DFT results

AcRhSi3 (C2/m, No. 12), (1 1 -2) slab by DFT-r2SCAN -> vacuum work function 4.0 eV
AlNi4Pd5Ti2 (P4/mmm, No. 123), (1 1 3) slab, no spin by DFT-r2SCAN -> vacuum work function 4.9 eV
Rh2SiSb (P21/m), (001) surface by DFT-PBEsol -> vacuum work function 4.7 eV
V (Im-3m, No. 229) by DFT-r2SCAN -> particle elongation (Gibbs–Wulff construction) 1, flatness of the crystal's equilibrium form 1, mean surface energy of the equilibrium morphology 2.69 J m-2, ΔE_f (5 nm particle) 0.273 eV atom⁻¹, equilibrium crystal shape (ECS) sphericity Ψ 0.98 [expt.: mean surface energy = 2.5 J/m² (bcc)]
MgNi3Sb3ZnZr (Cm, No. 8), compare: mixture by RPBE -> V_0 (RPBE) 19.26 A^3/atom, energy of formation E_f at the RPBE level -0.441 eV atom⁻¹
O6SnZr2 (P42/mnm, No. 136) by DFT-r2SCAN -> net spin moment 0.0 μB per atom
C3TeTi4 (P63/mmc, No. 194) by DFT-r2SCAN -> volume 12 A^3/atom
L12 HfPt3 (Pm-3m, No. 221), (1 1 1) slab, slab: large by BEEF-vdW, on RPBE's structures -> C adsorption energy (BEEF-vdW) 2.36 eV, O adsorption energy (BEEF-vdW) -0.05 eV, BEEF-vdW adsorption energy of C relative to that of O 2.42 eV
GeNiPtSi (P21/m, No. 11) by DFT-r2SCAN -> E_form -0.5 eV atom⁻¹
Mo3O12Y2 (R-3c, No. 167) by DFT-r2SCAN -> volume 22 A^3/atom [expt.: Mo3O12Y2 (P-421m): volume = 16.54 Å³/atom (293 K, diffraction)]
BeGaGe4HNa4O13 (P1, No. 1) by DFT-HSE06 -> calculated bandgap energy 4.9 eV
B3HfSc (Cmcm, No. 63) by DFT-r2SCAN -> net spin moment 0.0 μB per atom